Computed values

Task: estimate the GGA-PBEsol result for Zr2CoCuSn2 (space group P3m1).
Answer: density 8.273 g/cm³, mean distance to the nearest neighbour 2.625 Å, lattice constant a 4.317 Å, lattice constant c 6.746 Å and mean distance from the Zr site to its first shell of neighbours 3.019 Å

Q: What does GGA-PBE give for PtCoNi2B2 (space group Fmm2)?
A: The net moment is 0.17 μB/atom.

Q: What does GGA-PBE give for CoNiSi4 (space group R-3m)?
A: The density of states within about 0.4 eV of the Fermi level is 0.217 states/eV per atom.

Task: estimate the GGA-PBEsol result for Hf2Zr2WC5 (space group R-3m).
Answer: density of states within about 0.2 eV of the Fermi level 0.229 states/eV per atom

Q: What does TPSS give for SnSi5C4Ge2 (space group P3m1) ((10-10) plane strained biaxially by +3%, remaining dimensions unchanged)?
A: The density of states within about 0.4 eV of the Fermi level is 0.181 states/eV per atom.

Q: What does GGA-PBE give for PbSiGe2 (space group P3m1) (on the lattice of SnSiGe2)?
A: The mean distance to the nearest neighbour is 2.490 Å and the mean distance from the Pb site to its 4 nearest neighbours is 2.644 Å.

Q: What does MACE-MPA-0 (machine-learned potential) give for K2PdC2 (space group P-3m1)?
A: The volume is 24.3 Å³/atom.

Task: estimate the HSE result for InF3 (space group R-3c) (R32 starting configuration).
Answer: calculated smallest direct gap 6.451 eV
Measurements on it find a band gap of 8.2 eV.

Q: What does revPBE give for PbSi2 (space group C2/m)?
A: The density of states within about 0.2 eV of the Fermi level is 0.093 states/eV per atom.

Task: estimate the GGA-PBEsol result for Pt2Ni3Ge2Si3 (space group P3m1) (at 12 GPa).
Answer: density of states within about 0.2 eV of the Fermi level 0.423 states/eV per atom

Task: estimate the GGA-PBEsol result for LiI (space group Fm-3m) ((001)-plane biaxial strain: -2%) (remark: without LO-TO splitting).
Answer: top optical phonon 200 cm-1
Measurements on LiI (Fm-3m) find a highest zone-centre phonon of 144 cm⁻¹ (film, far-infrared transmission).

Q: What does GGA-PBEsol give for TiWO5 (space group Pm) (at 5 GPa)?
A: The calculated band gap is 1.30 eV.

Task: estimate the PET-OMAD-S (machine-learned potential) result for CdMgTe2 (space group P3m1).
Answer: volume 33.8 Å³/atom

Q: What does PBE+D3(BJ) give for α-SnO (space group P4/nmm) (+0.5% biaxial strain in the (001) plane)?
A: The strain normal to the (001) plane is -0.341 %.

Q: What does GGA-PBE give for CaZrCSe (space group P3m1) (remark: without LO-TO splitting)?
A: The top optical phonon is 784 cm-1.

Task: estimate the GGA-PBE result for Na2CdGe (space group F-43m).
Answer: density of states within about 0.2 eV of the Fermi level 0.122 states/eV per atom, shear modulus (Hill average) 13.56 GPa, Young's modulus (Hill average) 35.25 GPa, elastic constant C11 42.55 GPa, elastic constant C12 22.83 GPa and elastic constant C44 16.78 GPa